## Au$_{7}$Al$_{16}$As (Fm$\bar{3}$m)
r²SCAN results
total magnetic moment per atom: 0.00 μB per atom

## PbBiAl$_{2}$O$_{5}$F (P4$_{2}$/m)
r²SCAN results
theoretical density: 7.30 g/cm3
E$_{coh}$ per atom: 5.22 eV per atom

## MgBeSi2N4 (I-4), interstitial H
r²SCAN results
change in the cell's net magnetic moment due to a single hydrogen interstitial: 1 μB

## Ga3Te2Se (Cm)
HSE results
calculated electronic band gap: 1.15 eV
experiment: Ga3Te2Se (alloy, C2/m): band gap = 1.78 eV (nanostructure, room-temperature photoluminescence)

## ZnGeTe$_{2}$ (P3m1)
r²SCAN results
ε$_{∞}$ (r2SCAN): 16.40

## Mg$_{25}$Al$_{2}$O$_{28}$ (C2/m)
r²SCAN results
total magnetic moment per atom: 0.00 μB per atom

## Ba2MgO3 (Immm)
HSE results
calculated lowest direct bandgap: 3.04 eV

## LaCu$_{2}$Al$_{10}$ (Fmmm)
r²SCAN results
calculated electronic band gap: 0.00 eV

## SrHf$_{2}$Ta$_{2}$N$_{5}$ (R$\bar{3}$m)
r²SCAN results
incompressibility: 239 GPa

## NaCo3GeO8 (R-3m)
r²SCAN results
incompressibility: 71 GPa

## Hf2Ni2AlSb (I-42d), temperature: 300, doping: 20
r²SCAN results
Fermi surface complexity factor at room temperature for an electron concentration of 10²⁰ cm⁻³: 4.0
n-type PF_best/PF_worst at room temperature and the optimal doping for the best axis: 1.1
p-type N$_{v}$*K* at room temperature and a carrier density of 10²⁰ cm⁻³: 4.2
p-type power factor anisotropy at room temperature (best-axis peak over worst-axis value at the same doping): 1.9

## BaIrAl (P4/nmm)
r2SCAN+rVV10 results
theoretical density: 7.95 g/cm3
energy relative to competing phases: 105 meV atom⁻¹
E$_{coh}$ per atom: 5.10 eV per atom
DOS at E$_{F}$: 0.44 per eV per atom

## Mo$_{2}$NiPt$_{3}$ (Pmmn)
r²SCAN results
incompressibility: 283 GPa

## Ac$_{3}$BiS$_{3}$ (P2$_{1}$3)
r2SCAN+rVV10 results
total magnetic moment per atom: 0.00 μB per atom

## Pb15Zr16PoO48 (Cm)
r²SCAN results
theoretical density: 7.97 g/cm3
energy relative to competing phases: 56 meV atom⁻¹
E$_{coh}$ per atom: 6.08 eV per atom

## Sc$_{6}$Ta$_{3}$C$_{8}$Br (P6$_{3}$/mmc)
r²SCAN results
atomic volume: 12.9 Å^3/atom